- sodium bismuth disulfide (space group P4/mmm, no. 123): DFT (PBE) volume 23 Å³/atom
- Zr5Hf2N7 (space group R-3m, no. 166), -2.25% biaxial strain in the (0001) plane: SevenNet-0 (machine-learned potential) volume 12 Å³/atom
- FeB-type titanium monosilicide, +2% uniaxial strain along [100]: PET-OMat-S (machine-learned potential) volume 15 Å³/atom
- aluminium, -1% biaxial strain in the (001) plane: DFT (PBEsol) volume 16 Å³/atom; vs experimental value: unstrained Al (Fm-3m): volume = 16.60 Å³/atom (diffraction)